First-principles data

Formula & Symmetry & Case & experiment & Theory & Cell volume per atom [Å3/atom] \\
\hline
ordered Si$_{0.5}$Ge$_{0.5}$ & R-3m & -1% biaxial strain in the (0001) plane & - & GFN1-xTB (tight binding) & 22.7 \\
Pb$_{2}$P$_{2}$S$_{7}$ & C2 & -0.5% uniaxial strain along [001] & - & DFT (PBEsol) & 23.9 \\
ZrCr$_{2}$N$_{3}$ & P-3m1 & - & - & PET-OMat-S (machine-learned potential) & 9.9 \\
RbKCl2 & P4/mmm & +1.5% uniaxial strain along [100] & - & MACE-MPA-0 (machine-learned potential) & 35.3 \\
ZrAuSiAs & P4/nmm & - & - & SevenNet-l3i5 (machine-learned potential) & 18.0 \\
GeSi3 & P21/m & - & - & DFT (PBEsol) & 20.6 \\
TaNbP4 & Cm & +3.6% uniaxial strain along [100] & - & DFT (PBEsol) & 15.9 \\
In$_{3}$PSb$_{2}$ & I-4m2 & +1.5% biaxial strain in the (001) plane & - & DFT (PBE) & 33.4 \\
TaNbW$_{2}$S$_{4}$Se$_{4}$ & P-6m2 & - & - & PBE+D3(BJ) & 19.3 \\
Fe$_{3}$Co$_{2}$Ni & Cmmm & +1% biaxial strain in the (001) plane & - & DFT (PBE) & 11.5 \\
MoFeCo2P2 & P-62m & +1% uniaxial strain along [0001] & - & SevenNet-0 (machine-learned potential) & 11.7 \\
InGaAsSb & Pmm2 & -2.4% biaxial strain in the (001) plane & - & DFT (PBE) & 29.1 \\
ordered Sn$_{0.5}$Ge$_{0.125}$Si$_{0.375}$ & Pmm2 & -1.2% biaxial strain in the (010) plane & - & DFT (PBE) & 27.9 \\
fluorite-type magnesium fluoride & - & - & MgF2 (P42/mnm): volume 10.88 Å³/atom (diffraction) & r2SCAN meta-GGA & 9.9 \\
La3TiAl2O9 & Cmmm & +0.8% biaxial strain in the (001) plane & - & SevenNet-0 (machine-learned potential) & 11.6 \\
CsKPtF$_{6}$ & F-43m & +2% uniaxial strain along [111] & - & DFT (PBEsol) & 18.5 \\